DFT results

trigonal ZrTe2 [P-3m1], +1% biaxial strain in the (0001) plane
functional: PBE+D3(BJ)
lattice constant a: 3.916 Å
lattice constant c: 6.509 Å
density: 6.656 g/cm³
mean distance to the nearest neighbour: 2.894 Å
shortest distance from Zr to its first shell of neighbours: 2.894 Å
longest distance from Zr to its first shell of neighbours: 2.894 Å
expt.: unstrained ZrTe2 (P-3m1): density = 6.38 g/cm³; unstrained ZrTe2 (octahedral, P-3m1): a = 3.95, c = 6.63 Å (metal-rich sample)

trigonal VSiC2 [P3m1]
functional: DFT (PBEsol)
remark: doubtful
density of states within about 0.2 eV of the Fermi level: 0.646 states/eV per atom

tetragonal Pb2CdSn2Te5 [P4mm]
functional: PET-MAD-S 1.6 (machine-learned potential)
volume: 32.0 Å³/atom

monoclinic HfO2 [P21/c]
functional: DFT (PBEsol)
volume: 11.3 Å³/atom
expt.: volume = 11.53 Å³/atom (diffraction)